Simulation summary

Q: What does SOGGA11 give for ordered GeS0.25Se1.75 in P3m1, no. 156 (fixed Sn4SSe7 cell)?
A: The computed energy gap is 0.00 eV.

Task: estimate the DSH result for SnSSe in P21/m.
Answer: computed energy gap 1.75 eV
When SnSSe (alloy, P-3m1) is measured, the band gap is 1.59 eV (nanostructure, diffuse reflectance).

Q: What does LDA (VWN) give for the Pt-In compound PtIn2 in I4/mcm, no. 140?
A: The computed energy gap is 0.00 eV.

Task: estimate the DFT-PBEsol result for ClF3H2Na2 in Pm, no. 6 (under biaxial strain of +4.5% in the (001) plane, other dimensions fixed).
Answer: computed energy gap 4.85 eV

Task: estimate the PBEsol+DMFT result for MoGaB4 in Immm.
Answer: computed energy gap 0.00 eV

Q: What does DFT-HSE06 give for NbPtCu4 in F-43m (-0.8% biaxial strain in the (110) plane)?
A: The computed energy gap is 0.00 eV.

Task: estimate the rev-vdW-DF2 result for ordered Cd0.4Zn0.6Se0.6Te0.2S0.2 in Cm, no. 8.
Answer: computed energy gap 0.35 eV

Task: estimate the MS2 result for the Mg-Hf-Ir-Zn compound MgHfIrZn in F-43m, no. 216.
Answer: computed energy gap 0.00 eV

Task: estimate the DFT (LDA) result for the Ni-Pt-Al compound Ni4PtAl5 in P4/mmm, no. 123.
Answer: computed energy gap 0.00 eV

Q: What does r2SCAN+rVV10 give for ordered Sn0.25Ge0.75O in P1, no. 1 (+2.25% (001) biaxial strain)?
A: The computed energy gap is 1.78 eV.

Q: What does DD-RSH-CAM give for B1 zinc oxide (+1.5% strain along [001], no Poisson relaxation)?
A: The computed energy gap is 3.55 eV.
When unstrained ZnO (P63mc) is measured, the band gap is 3.2 eV (bulk).

Q: What does optB88-vdW give for BrI2La in Cmcm, no. 63 (+3% (010) biaxial strain)?
A: The computed energy gap is 2.37 eV.

Task: estimate the Hartree-Fock result for ordered Zn0.2Hg0.8Se0.4Te0.6 in I-4m2, no. 119.
Answer: computed energy gap 5.74 eV

Q: What does DFT-PBEsol give for YScP2 in P4/mmm?
A: The computed energy gap is 0.00 eV.

Q: What does mBJ give for In2SnTe5 (indium tin telluride) in P1, no. 1?
A: The computed energy gap is 0.90 eV.

Q: What does PBEsol+SOC give for CuGePSe in R3m, no. 160?
A: The computed energy gap is 0.00 eV.